LaAg₂ [Imma, no. 74]; DFT (PBEsol); lattice constant a: 4.792 Å; lattice constant b: 7.163 Å; lattice constant c: 8.131 Å; density: 8.439 g/cm³; mean distance to the nearest neighbour: 2.912 Å; shortest distance from La to its first shell of neighbours: 3.211 Å
baddeleyite-type TiO₂ [P2₁/c, no. 14], -1.5% biaxial strain in the (010) plane; DFT (PBEsol); lattice constant a: 4.715 Å; lattice constant b: 4.926 Å; lattice constant c: 4.930 Å; density: 4.704 g/cm³; mean distance to the nearest neighbour: 1.929 Å; shortest distance from Ti to its first shell of neighbours: 1.892 Å [measured: unstrained TiO2 (akaogiite, P21/c): density = 4.72 g/cm³]
Mn₄Nb₂O₉ [P-3c1, no. 165]; PBE+U; lattice constant a: 5.391 Å; lattice constant c: 14.52 Å [measured: a = 5.327, c = 14.308 Å (powder, 295 K, X-ray diffraction)]
KCr₃O₈ [C2/m, no. 12], -1% uniaxial strain along [001]; DFT (PBEsol); lattice constant a: 8.629 Å; lattice constant b: 5.428 Å; lattice constant c: 7.543 Å; density: 3.045 g/cm³; mean distance to the nearest neighbour: 1.758 Å; shortest distance from Cr to its first shell of neighbours: 1.606 Å [measured: KCr3O8 (C2/m): a = 8.572, b = 5.463, c = 7.623 Å (X-ray powder diffraction, on the paper's own axes)]
FeNiN [P4/mmm, no. 123], +1.5% biaxial strain in the (001) plane; DFT (PBE); lattice constant a: 2.847 Å; lattice constant c: 3.697 Å; density: 7.121 g/cm³; mean distance to the nearest neighbour: 1.904 Å; shortest distance from Ni to its first shell of neighbours: 1.849 Å; longest distance from Ni to its first shell of neighbours: 1.849 Å [measured: unstrained FeNiN (filled-up AuCu I type (tP3), P4/mmm): a = 2.83, c = 3.713 Å]
CdGeSb₂Te₅ [P3m1, no. 156], +2% biaxial strain in the (0001) plane; rev-vdW-DF2; lattice constant a: 4.406 Å; lattice constant c: 16.50 Å; density: 6.384 g/cm³; mean distance to the nearest neighbour: 3.036 Å; shortest distance from Cd to its first shell of neighbours: 3.046 Å; longest distance from Cd to its first shell of neighbours: 3.056 Å
GaAlNSb [R3m, no. 160]; PBE+D3(BJ); lattice constant a: 3.138 Å; lattice constant c: 25.08 Å; density: 5.414 g/cm³; mean distance to the nearest neighbour: 2.115 Å; shortest distance from Sb to its first shell of neighbours: 2.718 Å; longest distance from Sb to its first shell of neighbours: 2.718 Å
Ga₂NP [R3m, no. 160], -1.6% uniaxial strain along [0001]; DFT (PBEsol); lattice constant a: 3.523 Å; lattice constant c: 17.20 Å; density: 4.969 g/cm³; mean distance to the nearest neighbour: 2.056 Å; shortest distance from N to its first shell of neighbours: 1.940 Å; longest distance from N to its first shell of neighbours: 2.101 Å
CuV2S4 [Fd-3m], at 1.5 GPa; DFT (PBEsol); lattice constant a: 9.684 Å; density: 4.295 g/cm³; mean distance to the nearest neighbour: 2.239 Å [measured: CuV2S4 (spinel, Fd-3m) at ambient pressure: a = 9.824 Å, density = 4.12 g/cm³ (X-ray density)]
NbWO₄ [Pmn2₁, no. 31], +3.6% biaxial strain in the (001) plane; DFT (PBE); lattice constant a: 2.900 Å; lattice constant b: 10.36 Å; lattice constant c: 4.772 Å; density: 7.891 g/cm³; mean distance to the nearest neighbour: 2.015 Å; shortest distance from O to its first shell of neighbours: 1.989 Å
BiSbSeTe₂ [Imm2, no. 44], +1.5% uniaxial strain along [100]; DFT (PBE); lattice constant a: 4.510 Å; lattice constant b: 6.277 Å; lattice constant c: 22.20 Å; density: 7.026 g/cm³; mean distance to the nearest neighbour: 3.067 Å; shortest distance from Sb to its first shell of neighbours: 2.933 Å
SnCdS₂ [P4mm, no. 99]; rev-vdW-DF2; lattice constant a: 5.030 Å; lattice constant c: 3.855 Å; density: 5.026 g/cm³; mean distance to the nearest neighbour: 2.645 Å; shortest distance from Cd to its first shell of neighbours: 2.586 Å; longest distance from Cd to its first shell of neighbours: 2.586 Å
Mn4Ir7Ge6 [Im-3m]; DFT (PBE); lattice constant a: 8.064 Å
SnGe₃ [P-3m1, no. 164]; DFT (PBEsol); lattice constant a: 4.162 Å; lattice constant c: 13.69 Å; density: 5.443 g/cm³; mean distance to the nearest neighbour: 2.500 Å; shortest distance from Ge to its first shell of neighbours: 2.459 Å; longest distance from Ge to its first shell of neighbours: 2.593 Å
CaHfCd₆ [P4/mmm, no. 123]; DFT (PBEsol); lattice constant a: 6.201 Å; lattice constant c: 4.515 Å; density: 8.542 g/cm³; mean distance to the nearest neighbour: 3.032 Å; shortest distance from Ca to its first shell of neighbours: 3.101 Å; longest distance from Ca to its first shell of neighbours: 3.213 Å
BaAl4 [I4/mmm], +3% biaxial strain in the (001) plane; DFT (r2SCAN); lattice constant a: 4.704 Å; lattice constant c: 11.09 Å; density: 3.320 g/cm³; mean distance to the nearest neighbour: 2.892 Å; shortest distance from Ba to its first shell of neighbours: 3.587 Å; longest distance from Ba to its first shell of neighbours: 3.635 Å [measured: unstrained BaAl4 (BaAl4 type, I4/mmm): a = 4.566 Å; unstrained BaAl4 (I4/mmm): density = 3.54 g/cm³ (X-ray density)]